First-principles data

Measurements on unstrained Cu2ZnSnS4 (I-4) find a highest zone-centre phonon of 352 cm⁻¹ (single crystal, polarised Raman scattering). r²SCAN gives kesterite CZTS (+2.4% biaxial strain in the (001) plane) (remark: without LO-TO splitting) a top zone-centre optical mode of 333 cm⁻¹.
GGA-PBEsol predicts that BaTl2S4 (Cccm) (remark: without LO-TO splitting) has a top zone-centre optical mode of 316 cm⁻¹.
GGA-PBEsol predicts that Ni<sub>2</sub>CuAl<sub>3</sub> (P-3m1) (on the lattice of Pd2CuAl3) has an avg. NN distance r<sub>NN</sub> of 2.573 angstrom and a ⟨d⟩ from the Ni site to its 8 NNs of 2.606 angstrom.
GGA-PBEsol predicts that Ti<sub>3</sub>Os (Immm) has an electronic density of states near the Fermi level (within about 0.2 eV) of 1.092 states/eV per atom, a mean magnitude of the group velocity on the Fermi surface of 2.754 10⁵ m/s, a Voigt–Reuss–Hill shear modulus of 86.08 GPa, an E<sub>Hill</sub> of 220.9 GPa, a Hill-averaged Poisson ratio of 0.283 and a polycrystalline P-wave velocity of 5.606 km s⁻¹.